First-principles data

Within DFT (PBEsol), CdS in P6_3/mmc (-1% [11-20] uniaxial strain) is found to have an average transverse strain of 0.359 %.
Within DFT (PBE), ordered Hf0.25Zr0.75S2 in I-42m (at a pressure of 1.5 GPa) is found to have a volume per atom of 20.5 Å3/atom.
PdSr2O3 in Immm (-1% [001] uniaxial strain) was studied in DFT (r2SCAN), where its ΔE vs. the undeformed cell equals 1.223 meV per atom and its σ_uniaxial (tensile > 0) equals -2.462 GPa.
PbBa2P2 in Cmc2_1 was studied in DFT (PBEsol) (remark: doubtful: the gap is so narrow that the bands may be inverted), where its hole conductivity effective mass (directional harmonic mean) equals 0.264 m_0.
Within LAK, Zr2Hf3C4N in Cm is found to have a DOS within ~0.2 eV of E_F of 0.139 states/eV per atom.
Within DFT (PBE), Be2HgSTe2 in P3m1 is found to have a polycrystalline shear modulus in the Voigt-Reuss-Hill approximation of 12.57 GPa, an E_VRH of 34.79 GPa, a C11 of 55.41 GPa, a C12 of 46.85 GPa, a C13 of 33.49 GPa and a C33 of 124.5 GPa.
Within DFT (PBEsol), TaNb3Co8 in P3m1 (no spin) is found to have an a of 4.695 Å, a length of lattice vector c of 7.657 Å, a crystal density of 10.58 g/cm3 and an average nearest-neighbor distance ⟨d_NN⟩ of 2.471 Å.
GaInCu2Se4 in I-4 ((001) in-plane biaxial strain of +3%) was studied in CHGNet 0.3.0 (machine-learned potential), where its volume per atom equals 24.0 Å3/atom.
Within DFT (PBEsol), Al2Ga2InP5 in R3m (under biaxial strain of +3% in the (11-20) plane, other dimensions fixed) is found to have a hole conductivity effective mass (directional harmonic mean) of 0.272 m_0, a ΔE vs. the undeformed cell of 21.74 meV per atom and an average in-plane stress (tensile positive) of 5.214 GPa.
ordered Zn0.25Cd0.75Te in P-43m was studied in MACE-MPA-0 (machine-learned potential), where its polycrystalline shear modulus in the Voigt-Reuss-Hill approximation equals 13.21 GPa, its E_VRH equals 35.33 GPa, its C11 equals 46.00 GPa, its C12 equals 31.18 GPa, its C44 equals 19.45 GPa and its ν_H equals 0.337.
MnFeNiO4 in Imma (+1.6% uniaxial strain along [100], other dimensions held) was studied in DFT (PBEsol), where its magnetization M equals 0.14 Bohr magnetons per atom.
Experiment gives unstrained LiO (P63/mmc) a highest zone-centre phonon of 790 cm⁻¹ (powder, Raman). Föppl-structure LiO (+0.8% [11-20] uniaxial strain) was studied in DFT (PBE) (remark: without LO-TO splitting), where its maximum zone-center phonon frequency (no LO-TO splitting) equals 799 1/cm.
As measured, Ti2CS (P63/mmc) at ambient pressure has a volume of 12.49 Å³/atom (diffraction). Ti2CS MAX phase (at a pressure of 8 GPa) was studied in DFT (PBE), where its volume per atom equals 12.0 Å3/atom.
A sheet of TiPBr (uniaxial ΔL/L_0 = +3% along the in-plane direction orthogonal to a shortest lattice vector) was studied in optB88-vdW, where its work function φ equals 5.49 eV.
Within DFT (PBEsol), AgLaO2 in P-6m2 ((0001) in-plane biaxial strain of -4.5%) is found to have a D(E_F) of 0.025 states/eV per atom, a ΔE vs. the undeformed cell of 48.50 meV per atom and an average in-plane stress (tensile positive) of -11.00 GPa.
Within GFN1-xTB (tight binding), ordered Si0.5Ge0.5 in Cm (under uniaxial strain of +3% in the [100] direction, other dimensions fixed) is found to have a ΔE vs. the undeformed cell of 9.016 meV per atom and a σ_uniaxial (tensile > 0) of 3.751 GPa.